DFT results

Task: estimate the DFT-PBEsol result for bismuth vanadate in P4/nbm, no. 125 (+1.6% uniaxial strain along [100]).
Answer: computed electronic band gap 1.3 eV

Q: What does PET-OMAD-S (machine-learned potential) give for WNbSi4 in Amm2, no. 38 (+1.2% biaxial strain in the (010) plane)?
A: The atomic volume is 14 Å^3/atom.

Task: estimate the rev-vdW-DF2 result for NbCrS2Se2 in P2/m, no. 10 (+2.4% uniaxial strain along [010]).
Answer: atomic volume 20 Å^3/atom

Task: estimate the DFT-PBE result for ZrSi5N8 in Pm.
Answer: average electron effective mass 1.16 m_0

Q: What does PET-OMAD-S (machine-learned potential) give for WTaCN in Cm, no. 8?
A: The E_form is -0.7 eV per atom.

Q: What does SevenNet-0 (machine-learned potential) give for Sn2NiAg5 in Pm, no. 6?
A: The atomic volume is 18 Å^3/atom.

Q: What does HSE06@PBE give for potassium niobate in Pm-3m, no. 221?
A: The computed electronic band gap is 3.4 eV.

Q: What does DFT (r2SCAN) give for Li2Cr6AgO12 in P-3?
A: The max. atomic spin moment ms is 2.610 μ_B.

Q: What does DFT-PBE give for NiPtTa2Si2 in P21/m, no. 11?
A: The D(E) averaged from about 0.4 eV below to about 0.4 eV above EF is 0.451 states/eV per atom.

Task: estimate the RPBE result for SnZrPb2O6 in P4mm, no. 99.
Answer: E_form -1.9 eV per atom

Q: What does DFT-PBEsol give for AlGaNSb in Pmc21, no. 26?
A: The D(E) averaged from about 0.2 eV below to about 0.2 eV above EF is 0.227 states/eV per atom.

Task: estimate the DFT (r2SCAN) result for GaSBr in Pmmn, no. 59 (remark: doubtful: it includes the strain energy of another functional's geometry).
Answer: E_form -0.8 eV per atom

Task: estimate the DFT (LDA) result for Al2Sc2YN5 in I4mm, no. 107.
Answer: E_form -1.7 eV per atom

Q: What does DFT-PBEsol give for CSi3 in P3m1, no. 156?
A: The E_form is 0.3 eV per atom.

Q: What does DFT-PBE give for natrite (sodium carbonate) (+2% biaxial strain in the (010) plane)?
A: The computed minimum direct band gap is 3.757 eV.

Task: estimate the rigid-ion Morse (force field) result for Si2GeO6 in C2, no. 5 (+1.5% biaxial strain in the (001) plane).
Answer: atomic volume 14 Å^3/atom

Task: estimate the DFT-PBE result for a sheet of TiSnS2Se2.
Answer: E_form -0.7 eV per atom

Q: What does DFT (r2SCAN) give for V4Li2O9 in C2/c, no. 15?
A: The max. atomic spin moment ms is 1.090 μ_B.

Task: estimate the DFT-PBEsol result for ordered In0.5Ga0.25Al0.25N in Pc, no. 7 (+1.6% biaxial strain in the (001) plane).
Answer: computed minimum direct band gap 0.700 eV

Q: What does LAK give for AlSr3As3 in Cmce, no. 64?
A: The average electron effective mass is 0.60 m_0.

Q: What does DFT (r2SCAN) give for Sn2HfSiO8 in Pmmm, no. 47?
A: The average electron effective mass is 0.32 m_0.

Task: estimate the EAM (force field) result for AlCuAgPt in Pmmm, no. 47 (+1.6% uniaxial strain along [010]) (remark: doubtful: it relaxed to a cell whose proportions differ from the given one's by over 8%).
Answer: strain-induced change in total energy 1.103 meV atom⁻¹ and applied uniaxial stress (σ > 0 for tension) 1.521 GPa

Q: What does DFT-PBEsol give for Pb2Y in Cmce, no. 64?
A: The a is 6.336 Å, the b-axis length is 6.385 Å, the c lattice constant is 16.72 Å, the calculated density is 9.885 g/cc and the mean nearest-neighbour (NN) spacing is 3.177 Å.

Task: estimate the DFT-PBEsol result for GaYMgO4 in I4mm, no. 107.
Answer: average electron effective mass 0.35 m_0

Q: What does DFT-PBE give for Al3BSb4 in P-43m, no. 215?
A: The atomic volume is 27 Å^3/atom.

Q: What does DFT-PBE give for ordered BaZr0.5Ti0.5Se3 in Pmm2, no. 25?
A: The atomic volume is 28 Å^3/atom.

Q: What does DFT-PBEsol give for Al3NPSb in P3m1, no. 156 (+1.5% uniaxial strain along [11-20])?
A: The a is 3.675 Å, the c lattice constant is 9.665 Å, the calculated density is 3.603 g/cc, the mean nearest-neighbour (NN) spacing is 2.173 Å, the smallest first-neighbour distance of aluminum is 1.863 Å and the distance from Al to its farthest first-shell neighbor is 2.379 Å.

Q: What does PET-OMat-S (machine-learned potential) give for Tl3AsS3 in R3m, no. 160?
A: The atomic volume is 29 Å^3/atom.
In the lab, Tl3AsS3 (R3m) shows a volume of 26.41 Å³/atom (diffraction).

Task: estimate the vdW-DF-cx result for ordered InTe0.375Se0.375S0.25 in P3m1, no. 156 (remark: doubtful: the gap is so narrow that the bands may be crossed or inverted).
Answer: computed electronic band gap 0.1 eV

Q: What does r2SCAN+D4 give for Cs2SiTe4 in P-1, no. 2 (remark: doubtful: it includes the strain energy of another functional's geometry)?
A: The E_form is -0.7 eV per atom.

Q: What does PET-OMat-S (machine-learned potential) give for MnTiBa2O6 in P4/mmm, no. 123 (remark: not the ground state)?
A: The shear modulus (VRH average) is 93.95 GPa, the modulus of elasticity (Hill average) is 229.2 GPa, the C11 is 227.7 GPa, the C12 is 87.14 GPa, the C13 is 85.83 GPa and the C33 is 255.9 GPa.

Task: estimate the DFT-PBEsol result for ordered CdS0.5Se0.5 in P-6m2, no. 187 (+2.4% biaxial strain in the (0001) plane).
Answer: strain-induced change in total energy 8.380 meV atom⁻¹ and mean in-plane stress σ∥ (positive = tensile) 2.586 GPa